Within PBEsol, Ga4NPAs2 (space group I-4) (+1% biaxial strain in the (001) plane) is found to have a cell length a of 5.384 Å, a c of 10.36 Å, a volumetric mass density of 5.239 g cm⁻³, an average nearest-neighbor distance of 2.159 Å, a shortest bond length from P to its first coordination sphere of 2.348 Å and a longest P–X distance (X = first-shell neighbor) of 2.348 Å.
Within r²SCAN, HfRhGe (space group P-62m) is found to have a cell length a of 6.569 Å, a c of 3.912 Å, a volumetric mass density of 12.06 g cm⁻³, an average nearest-neighbor distance of 2.603 Å, a shortest bond length from Rh to its first coordination sphere of 2.516 Å and a longest Rh–X distance (X = first-shell neighbor) of 3.123 Å. As measured, HfRhGe (P-62m) has a = 6.591, c = 3.882 Å (X-ray powder diffraction).
AgCuO4 (space group Amm2) was studied in PBEsol, where its cell length a equals 4.288 Å, its unit-cell edge length b equals 2.932 Å, its c equals 9.941 Å, its volumetric mass density equals 6.255 g cm⁻³, its average nearest-neighbor distance equals 1.953 Å and its shortest bond length from Ag to its first coordination sphere equals 2.008 Å.
K2MnCo2O4 (space group Cc) was studied in PBE+U, where its cell length a equals 15.03 Å, its unit-cell edge length b equals 6.397 Å, its c equals 5.936 Å and its lattice parameter β (conventional cell) equals 104.3 degrees.
Within PBEsol, In4PSb3 (space group P3m1) is found to have a cell length a of 4.487 Å, a c of 14.78 Å, a volumetric mass density of 5.511 g cm⁻³, an average nearest-neighbor distance of 2.716 Å, a shortest bond length from P to its first coordination sphere of 2.562 Å and a longest P–X distance (X = first-shell neighbor) of 2.680 Å.
Within PBE, FeCoPtNi (space group Pmmm) is found to have a cell length a of 3.641 Å, a unit-cell edge length b of 3.656 Å, a c of 3.741 Å, a volumetric mass density of 12.29 g cm⁻³, an average nearest-neighbor distance of 2.580 Å and a shortest bond length from Pt to its first coordination sphere of 2.580 Å.
Within r²SCAN, Hf4Ti3N7 (space group R-3m) is found to have a cell length a of 3.129 Å, a c of 53.17 Å, a volumetric mass density of 10.56 g cm⁻³, an average nearest-neighbor distance of 2.193 Å, a shortest bond length from Hf to its first coordination sphere of 2.214 Å and a longest Hf–X distance (X = first-shell neighbor) of 2.255 Å.
Ca5As3H (space group P6_3/mcm) (-2% biaxial strain in the (0001) plane) was studied in PBEsol, where its cell length a equals 8.224 Å, its c equals 6.626 Å, its volumetric mass density equals 3.647 g cm⁻³, its average nearest-neighbor distance equals 2.779 Å, its shortest bond length from Ca to its first coordination sphere equals 2.615 Å and its longest Ca–X distance (X = first-shell neighbor) equals 3.570 Å.
Within PBE+D3(BJ), WReSe4 (space group P-6m2) is found to have a cell length a of 3.278 Å, a c of 12.66 Å, a volumetric mass density of 9.664 g cm⁻³, an average nearest-neighbor distance of 2.530 Å, a shortest bond length from Re to its first coordination sphere of 2.522 Å and a longest Re–X distance (X = first-shell neighbor) of 2.522 Å.
CaCrB3O7 (space group Cmme) was studied in PBE+U, where its cell length a equals 7.999 Å, its unit-cell edge length b equals 11.95 Å and its c equals 4.546 Å.
Within PBEsol, ordered SrHf0.5Ti0.5O3 (space group P4/mmm) (at 5 GPa) is found to have a cell length a of 3.980 Å, a c of 7.893 Å, a volumetric mass density of 6.610 g cm⁻³, an average nearest-neighbor distance of 2.112 Å, a shortest bond length from Ti to its first coordination sphere of 1.898 Å and a longest Ti–X distance (X = first-shell neighbor) of 1.990 Å.
Within PBEsol, C49 titanium disilicide (space group Cmcm) (+1.5% uniaxial strain along [010]) is found to have a cell length a of 3.507 Å, a unit-cell edge length b of 13.55 Å, a c of 3.550 Å, a volumetric mass density of 4.097 g cm⁻³, an average nearest-neighbor distance of 2.485 Å and a shortest bond length from Si to its first coordination sphere of 2.393 Å. In experiments on TiSi2 (Cmcm), a = 3.55, b = 13.49, c = 3.55 Å (film, X-ray diffraction, on the paper's own axes). In experiments on unstrained TiSi2 (C49, Cmcm), the density is 3.85 g/cm³ (X-ray).
HfWN2 (space group P-6) (+2.25% biaxial strain in the (0001) plane) was studied in r²SCAN, where its cell length a equals 5.349 Å, its c equals 5.768 Å, its volumetric mass density equals 13.61 g cm⁻³, its average nearest-neighbor distance equals 2.119 Å, its shortest bond length from W to its first coordination sphere equals 2.039 Å and its longest W–X distance (X = first-shell neighbor) equals 2.167 Å.
tantalum pentoxide (space group Pmm2) was studied in r²SCAN, where its cell length a equals 3.839 Å, its unit-cell edge length b equals 7.335 Å, its c equals 6.198 Å, its volumetric mass density equals 8.409 g cm⁻³, its average nearest-neighbor distance equals 1.937 Å and its smallest separation between any tantalum atom and another atom equals 1.920 Å. Experimentally, Ta2O5 (phase not stated) has a density of 8.2 g/cm³ (given as specific gravity).
CsPd2F5 (space group Imma) (+2.25% biaxial strain in the (001) plane) was studied in PBE, where its cell length a equals 6.520 Å, its unit-cell edge length b equals 8.280 Å, its c equals 11.13 Å, its volumetric mass density equals 4.873 g cm⁻³, its average nearest-neighbor distance equals 2.216 Å and its shortest bond length from Cs to its first coordination sphere equals 3.189 Å. In the lab, CsPd2F5 (Imma) shows a = 6.473, b = 7.853, c = 10.718 Å (diffraction, on the paper's own axes).
Within PBE+U, Ca4Cr6CoO16 (space group I-4m2) is found to have a cell length a of 9.141 Å and a c of 9.854 Å.
Within PBE+D3(BJ), ZrTe2 (space group P-3m1) (-0.75% biaxial strain in the (0001) plane) is found to have a cell length a of 3.846 Å, a c of 6.566 Å, a volumetric mass density of 6.838 g cm⁻³, an average nearest-neighbor distance of 2.883 Å, a shortest bond length from Zr to its first coordination sphere of 2.883 Å and a longest Zr–X distance (X = first-shell neighbor) of 2.883 Å. Measurements on unstrained ZrTe2 (P-3m1) find a density of 6.38 g/cm³. Measurements on unstrained ZrTe2 (octahedral, P-3m1) find a = 3.95, c = 6.63 Å (metal-rich sample).
Within PBE+U, Ba5Eu2Pd13 (space group P-3m1) is found to have a cell length a of 5.639 Å and a c of 16.36 Å.
ZrRuBi (space group P-62m) (at 6 GPa) was studied in PBEsol, where its cell length a equals 6.834 Å, its c equals 4.227 Å, its volumetric mass density equals 11.69 g cm⁻³, its average nearest-neighbor distance equals 2.750 Å, its shortest bond length from Ru to its first coordination sphere equals 2.657 Å and its longest Ru–X distance (X = first-shell neighbor) equals 3.314 Å.
In6WO12 (space group R-3) was studied in PBEsol, where its cell length a equals 9.529 Å, its c equals 8.959 Å, its volumetric mass density equals 7.528 g cm⁻³ and its average nearest-neighbor distance equals 2.025 Å. When it is measured, a = 9.472, c = 8.939 Å (diffraction).
Within r²SCAN, Ta3VO10 (space group Pm) (+2% uniaxial strain along [100]) is found to have a cell length a of 3.974 Å, a unit-cell edge length b of 3.784 Å, a c of 12.64 Å, a volumetric mass density of 6.587 g cm⁻³, an average nearest-neighbor distance of 1.834 Å and a shortest bond length from V to its first coordination sphere of 1.599 Å.
Ru3Pt (space group P-6m2) (-1% biaxial strain in the (0001) plane) was studied in PBEsol, where its cell length a equals 2.680 Å, its c equals 17.45 Å, its volumetric mass density equals 15.25 g cm⁻³, its average nearest-neighbor distance equals 2.626 Å, its shortest bond length from Pt to its first coordination sphere equals 2.680 Å and its longest Pt–X distance (X = first-shell neighbor) equals 2.759 Å.
CdGeO2Cl2 (space group Pmm2) was studied in PBE+D3(BJ), where its cell length a equals 3.310 Å, its unit-cell edge length b equals 3.675 Å, its c equals 8.629 Å, its volumetric mass density equals 4.555 g cm⁻³ and its average nearest-neighbor distance equals 2.136 Å.
CoAg (space group R-3m) (no spin) was studied in PBEsol, where its cell length a equals 2.658 Å, its c equals 13.07 Å, its volumetric mass density equals 10.39 g cm⁻³ and its average nearest-neighbor distance equals 2.658 Å.